| compound | symmetry | theory | calculated VBM–CBM gap [eV] | lab value |
|---|---|---|---|---|
| RuSi4P4 | P1, No. 1 | r2SCAN+rVV10 | 1.6 | optical gap 1.9 eV (at an unstated temperature, by diffuse reflectance) |
| TlIn3Te6 | Cm | HSE06 | 1.2 | - |